With PBEsol+DMFT, we obtain for Ti₂Cr₂CN₃ (space group Cmm2) (uniaxial ε_[001] = +1.5%, ε⊥ = 0) a theoretical bandgap of 0.00 eV.

Calculations on TiTa2C (space group Cmmm) with HSE06 yield a theoretical bandgap of 0.00 eV.

With rev-vdW-DF2, we obtain for C₄H₁₁NO₂S (space group Pmn2₁) a theoretical bandgap of 6.14 eV.

With HISS+SOC, we obtain for LaYSbBi (space group R3m) (-2% [11-20] uniaxial strain) a theoretical bandgap of 0.00 eV.

Calculations on Zr₆RuRh (space group I4/mmm) ((001) biaxial strain, ε = -3.6%) with r²SCAN+rVV10 yield a theoretical bandgap of 0.00 eV.

Calculations on PbGe₃O₈ (space group C2/m) (in the SnGe₃O₈ lattice) with mBJ yield a theoretical bandgap of 2.39 eV.

Calculations on Mn₂AgSnTe₄ (space group I-42m) with revTPSS yield a theoretical bandgap of 0.00 eV.

Calculations on InSbS₂ (space group R3m) (+1.5% biaxial (0001) strain at constant perpendicular cell length) with HSE06 yield a theoretical bandgap of 0.93 eV.

Calculations on Hf₆Al₂O (space group P-3m1) with HSE12s yield a theoretical bandgap of 0.00 eV.

Calculations on C₁₀F₈N₂ (space group P2₁/c) with DD-r²SCANH yield a theoretical bandgap of 6.02 eV.

Calculations on AgInTe₂ (space group Pna2₁) with GW (G0W0 from HSE06) yield a theoretical bandgap of 0.97 eV. As measured, AgInTe2 (chalcopyrite, I-42d) has a band gap of 0.95 eV.

With HSE06, we obtain for InGa₄N₂As₃ (space group R3m) a theoretical bandgap of 0.00 eV.

With HSE06, we obtain for Ge₂Ga₂S₅ (space group P-3m1) ((0001) biaxial strain, ε = -1.2%) a theoretical bandgap of 0.00 eV.

Calculations on D019 Ti3In (space group P63/mmc) with HSE06 yield a theoretical bandgap of 0.00 eV.

Calculations on Ru₃Ni₂Al₅ (space group P2/m) (+1.5% biaxial (001) strain at constant perpendicular cell length) with AM05 yield a theoretical bandgap of 0.00 eV.

With HSE06+D3(BJ), we obtain for CCl₂F₃I (space group Cmce) (-2.4% [001] uniaxial strain) a theoretical bandgap of 3.42 eV.

With mBJ, we obtain for InGaS₃ (space group P6₁) ((0001) biaxial strain, ε = -2%) a theoretical bandgap of 3.33 eV. Experiment gives unstrained InGaS3 (P61) a band gap of 2.73 eV (imaging spectroscopic ellipsometry).

Calculations on VCdI4 (space group C2/m) with HSE06+D3(BJ) yield a theoretical bandgap of 2.36 eV.

With HSE06, we obtain for Mg₄IrPtIn₂ (space group P-6m2) a theoretical bandgap of 0.00 eV.

Calculations on Zn₄HgSeTe₄ (space group P1) ((001) biaxial strain, ε = +1.6%) with HSE06 yield a theoretical bandgap of 1.44 eV.

With mBJ, we obtain for MgZnNa₄Si₂Se₈ (space group Amm2) a theoretical bandgap of 2.62 eV.

With r²SCAN, we obtain for vysotskite (PdS) (space group P42/m) (+2.4% uniaxial strain along [100]) (remark: doubtful: the gap is so narrow that the bands may be crossed or inverted) a theoretical bandgap of 0.11 eV. Measurements on unstrained PdS (P42/m) find a band gap of 1.6 eV.

Calculations on Lu₂NO (space group R-3m) with HSE06 yield a theoretical bandgap of 0.00 eV.

Calculations on Na3AlF6 (space group I4/mmm) with LDA yield a theoretical bandgap of 5.00 eV.